First-principles data

| Formula | Symmetry | System | Theory | Remark | Result | observed |
|---|---|---|---|---|---|---|
| Mo<sub>2</sub>Al | Fm-3m | - | EAM (force field) | without LO-TO splitting | ω<sub>max</sub>(Γ) 281 1/cm | - |
| AlB2-type TiB2 | P6/mmm | at 4 GPa | DFT-PBEsol | - | volumetric change -1.467 % | - |
| TaNbO<sub>5</sub> | Pmc2<sub>1</sub> | +1.5% biaxial strain in the (010) plane | DFT-PBE | - | mean atomic volume 18.3 Å³/atom | - |
| SnGe<sub>2</sub>N<sub>4</sub> | R3m | - | GLLB-SC | doubtful | harmonic mean of the directional hole effective masses 1.332 mₑ | - |
| Rb<sub>4</sub>Mn<sub>3</sub>ZnF<sub>12</sub> | Im-3m | - | DFT-r2SCAN | - | total magnetic moment per atom 0.25 μB per atom | - |
| wurtzite InAs | P63mc | - | MACE-MPA-0 (machine-learned potential) | without LO-TO splitting | ω<sub>max</sub>(Γ) 206 1/cm | InAs (P63mc): highest zone-centre phonon = 217.2 cm⁻¹ (nanostructure, 78 K, Raman scattering) |
| wurtzite gallium arsenide | - | - | PET-MAD-S 1.6+D3(BJ) (machine-learned potential) | - | G<sub>Hill</sub> 40.93 GPa; modulus of elasticity (Hill average) 101.8 GPa; single-crystal elastic constant C11 126.3 GPa; single-crystal elastic constant C12 42.71 GPa; single-crystal elastic constant C13 27.34 GPa; single-crystal elastic constant C33 147.5 GPa | GaAs (F-43m): shear modulus = 48.7 GPa, Young's modulus = 116 GPa |
| rock-salt lanthanum arsenide | - | +1.5% uniaxial strain along [110], other dimensions held | MACE-MPA-0 (machine-learned potential) | - | lowest Γ-point phonon frequency excluding acoustic modes (imaginary reported as negative) 110.7 1/cm | - |
| La2ScRuO6 | P4/mmm | at 6 GPa | DFT-PBE | - | DOS within ~0.2 eV of E<sub>F</sub> 0.307 states/eV per atom; electron spin polarization in an energy window around E<sub>F</sub> -28.40 % | - |
| bct Sn | I4/mmm | - | DFT-r2SCAN | - | single-crystal elastic constant C13 49.58 GPa; single-crystal elastic constant C33 47.26 GPa; single-crystal elastic constant C44 18.42 GPa; Voigt-Reuss-Hill Poisson ratio ν<sub>VRH</sub> 0.442; speed of sound (longitudinal, polycrystalline) 2.791 km s⁻¹; speed of sound (shear waves, polycrystal) 0.900 km s⁻¹ | Sn (I41/amd): Poisson's ratio = 0.36, longitudinal speed of sound = 3.32 km/s (293 K, isotropic solid), transverse speed of sound = 1.67 km/s (298 K) |
| Ba<sub>3</sub>HfTi<sub>2</sub>O<sub>9</sub> | Pmm2 | +1.6% biaxial strain in the (001) plane | PBE0 | - | calculated energy band gap 4.28 eV | - |
| hexagonal boron nitride | - | -1.5% biaxial strain in the (0001) plane | HSE06@PBE | - | calculated energy band gap 4.94 eV | unstrained BN (hexagonal, P63/mmc): band gap = 6.4 eV (approximate) |
| Ba<sub>2</sub>TiPbO<sub>6</sub> | Fm-3m | - | optB88-vdW | doubtful | effective mass of electrons 0.35 mₑ | - |
| α-manganese telluride | P6<sub>3</sub>/mmc | -1% biaxial strain in the (0001) plane | DFT (LDA) | - | mean atomic volume 21.2 Å³/atom | unstrained MnTe (P63/mmc): volume = 25.20 Å³/atom (diffraction) |
| Hf2ZrSiO8 | Cm | at 10 GPa | WC | - | calculated E<sub>g</sub> (direct) 3.601 eV | - |
| InGa3PAs3 | Pm | - | HSE06@PBE | - | calculated E<sub>g</sub> (direct) 0.881 eV | - |